Computed values

cubic MgInGa4Se8 (space group No. 216)
functional: MACE-MPA-0 (machine-learned potential)
shear modulus (Hill average): 12.69 GPa
Young's modulus (Hill average): 35.47 GPa
elastic constant C11: 61.05 GPa
elastic constant C12: 55.88 GPa
elastic constant C44: 31.02 GPa
Poisson's ratio (Hill average): 0.397

tetragonal W5Ti3 (space group No. 115)
functional: HSE
formation energy: 0.1 eV per atom

cubic NbCo2Cu (space group No. 225), +1.5% biaxial strain in the (001) plane, other dimensions held
functional: GGA-PBEsol
density of states within about 0.2 eV of the Fermi level: 0.396 states/eV per atom
mean Fermi velocity: 3.378 10⁵ m/s
energy relative to the unstrained cell: 7.715 meV/atom
mean in-plane stress, positive in tension: 6.616 GPa

tetragonal MgTi2Cr (space group No. 123), on the lattice of MgTi2Mo
functional: r²SCAN
remark: without LO-TO splitting
highest zone-center phonon: 296 cm⁻¹

tetragonal aluminum arsenide (AlAs) (space group No. 136)
functional: DFT-LDA
volume: 23 Å³ per atom
lab value: AlAs (F-43m): volume 22.67 Å³/atom (diffraction)

tetragonal Ca2AgIn (space group No. 123)
functional: r²SCAN+SOC
volume: 27 Å³ per atom

triclinic germanium selenide (GeSe) (space group No. 2)
functional: r²SCAN+D3(BJ)
density of states within about 0.4 eV of the Fermi level: 0.079 states/eV per atom
highest zone-centre vibration of the computed cell: 303.3 cm⁻¹

trigonal YScInN3 (space group No. 156), -1% biaxial strain in the (0001) plane
functional: DFT-LDA
volume: 12 Å³ per atom

trigonal Cu2ZrAs2 (space group No. 164)
functional: MACE-MPA-0 (machine-learned potential)
lowest optical phonon at the zone centre (negative if imaginary): 75.01 cm⁻¹

Th3Te3H3IBr2 (space group Cm)
functional: rVV10
volume: 28 Å³ per atom

rhombohedral Cs2MgC2O6 (space group No. 166)
functional: vdW-DF3-opt2
volume: 15 Å³ per atom

V2O5 (space group Fdd2)
functional: GGA-PBEsol
remark: doubtful
volume: 21 Å³ per atom
lab value: V2O5 (Pmmn): volume 12.80 Å³/atom (292 K, diffraction)